Simulation summary

PBE+U gives Rb2VTe3O12 in R-3m a lattice constant a of 7.286 Å and a lattice constant c of 17.40 Å.
PBEsol gives Be3ZnO4 in Pm a lattice constant a of 4.620 Å, a lattice constant b of 2.794 Å, a lattice constant c of 4.981 Å, a density of 4.039 g/cm³, a mean distance to the nearest neighbour of 1.677 Å and a β of the conventional cell of 90.19 °.
PBE gives Dy2Ru9Fe3P7 in P-6 a lattice constant a of 9.485 Å and a lattice constant c of 3.812 Å.
PBEsol gives CoPt2Al in P3m1 (P = 10 GPa) a lattice constant a of 2.709 Å, a lattice constant c of 8.246 Å, a density of 15.08 g/cm³ and a mean distance to the nearest neighbour of 2.475 Å.
PBE+D3(BJ) gives W3VS7Se in P3m1 ((0001)-plane biaxial strain: -1.2%) a lattice constant a of 3.129 Å, a lattice constant c of 24.17 Å, a density of 7.339 g/cm³, a mean distance to the nearest neighbour of 2.394 Å, a shortest distance from S to its first shell of neighbours of 2.336 Å and a longest distance from S to its first shell of neighbours of 2.402 Å.
PBE+U predicts that GdCo9Cd2 in R-3m has a lattice constant a of 4.947 Å and a lattice constant c of 23.63 Å.
PBE+D3(BJ) gives Zr3STe5 in P3m1 ((0001)-plane biaxial strain: -3%) a lattice constant a of 3.719 Å, a lattice constant c of 19.65 Å, a density of 6.658 g/cm³, a mean distance to the nearest neighbour of 2.797 Å, a shortest distance from S to its first shell of neighbours of 2.542 Å and a longest distance from S to its first shell of neighbours of 2.542 Å.
PBE predicts that Sr2BiNbO6 in P4/mmm has a lattice constant a of 4.279 Å, a lattice constant c of 8.506 Å, a density of 6.111 g/cm³, a mean distance to the nearest neighbour of 2.244 Å, a shortest distance from Sr to its first shell of neighbours of 2.997 Å and a longest distance from Sr to its first shell of neighbours of 3.036 Å.
rev-vdW-DF2 predicts that Sn4PtTe10 in P-3m1 has a lattice constant a of 4.234 Å, a lattice constant c of 28.77 Å, a density of 7.234 g/cm³, a mean distance to the nearest neighbour of 2.980 Å, a shortest distance from Pt to its first shell of neighbours of 2.761 Å and a longest distance from Pt to its first shell of neighbours of 2.761 Å.
PBE predicts that Ga3AlN4 in P3m1 has a lattice constant a of 3.195 Å, a lattice constant c of 10.39 Å, a density of 5.282 g/cm³, a mean distance to the nearest neighbour of 1.942 Å, a shortest distance from Ga to its first shell of neighbours of 1.957 Å and a longest distance from Ga to its first shell of neighbours of 1.983 Å.
PBE+U predicts that Eu2Zn5Sb in Cmcm has a lattice constant a of 4.595 Å, a lattice constant b of 16.87 Å and a lattice constant c of 9.259 Å.
r2SCAN gives TaRuIrCo in Pmmm (-0.8% [100] uniaxial strain) a lattice constant a of 3.738 Å, a lattice constant b of 3.815 Å, a lattice constant c of 3.865 Å, a density of 16.06 g/cm³, a mean distance to the nearest neighbour of 2.671 Å and a shortest distance from Ru to its first shell of neighbours of 2.671 Å.
r2SCAN gives In4AsSb2P in Pm a lattice constant a of 7.694 Å, a lattice constant b of 4.442 Å, a lattice constant c of 7.713 Å, a density of 5.401 g/cm³, a mean distance to the nearest neighbour of 2.655 Å and a β of the conventional cell of 109.4 °.
rev-vdW-DF2 gives Sc2Ge2Te5 in P-3m1 ((0001)-plane biaxial strain: -1.5%) a lattice constant a of 4.106 Å, a lattice constant c of 17.25 Å, a density of 5.758 g/cm³, a mean distance to the nearest neighbour of 2.901 Å, a shortest distance from Sc to its first shell of neighbours of 2.831 Å and a longest distance from Sc to its first shell of neighbours of 3.048 Å.
PBEsol gives La2PbSnO6 in R-3 a lattice constant a of 6.153 Å, a lattice constant c of 14.53 Å, a density of 7.316 g/cm³ and a mean distance to the nearest neighbour of 2.180 Å.
rev-vdW-DF2 predicts that In2B3N5 in Fmm2 (P = 0.5 GPa) has a lattice constant a of 6.233 Å, a lattice constant b of 14.25 Å, a lattice constant c of 5.135 Å, a density of 4.838 g/cm³, a mean distance to the nearest neighbour of 1.574 Å and a shortest distance from In to its first shell of neighbours of 1.979 Å.
PBE predicts that HfCoB in Pmma has a lattice constant a of 10.59 Å, a lattice constant b of 3.303 Å and a lattice constant c of 6.093 Å.
PBE predicts that cubic perovskite BaSnO3 has a lattice constant a of 4.189 Å, a density of 6.870 g/cm³ and a mean distance to the nearest neighbour of 2.268 Å. As measured, it has a = 4.116 Å (cubic perovskite) and a density of 7.24 g/cm³.
PBEsol gives InGaN2 in Cm a lattice constant a of 12.44 Å, a lattice constant b of 3.342 Å, a lattice constant c of 7.951 Å, a density of 6.632 g/cm³, a mean distance to the nearest neighbour of 1.994 Å and a β of the conventional cell of 104.9 °.
PBE predicts that TaNbN2 in P-6 (-1.5% [0001] uniaxial strain) has a lattice constant a of 5.251 Å, a lattice constant c of 5.750 Å, a density of 10.95 g/cm³, a mean distance to the nearest neighbour of 2.087 Å, a shortest distance from Ta to its first shell of neighbours of 2.046 Å and a longest distance from Ta to its first shell of neighbours of 2.159 Å.
r2SCAN gives PtCu4 in R-3m ((0001)-plane biaxial strain: +1.5%) a lattice constant a of 2.676 Å, a lattice constant c of 30.86 Å, a density of 11.70 g/cm³, a mean distance to the nearest neighbour of 2.537 Å, a shortest distance from Cu to its first shell of neighbours of 2.503 Å and a longest distance from Cu to its first shell of neighbours of 2.676 Å.
PBE predicts that WP in P-6m2 has a lattice constant a of 3.246 Å, a lattice constant c of 3.212 Å, a density of 12.17 g/cm³, a mean distance to the nearest neighbour of 2.468 Å and a shortest distance from W to another atom of 2.468 Å. In the lab, WP (Pnma) shows a density of 12.365 g/cm³ (X-ray).
PBE predicts that HfTaNb2N4 in P2/m (at 2.5 GPa) has a lattice constant a of 5.430 Å, a lattice constant b of 3.141 Å, a lattice constant c of 5.434 Å, a density of 11.43 g/cm³ and a mean distance to the nearest neighbour of 2.204 Å.
PBE gives ErHf4Mn5Sn5 in R3m a lattice constant a of 4.495 Å and a lattice constant c of 55.39 Å.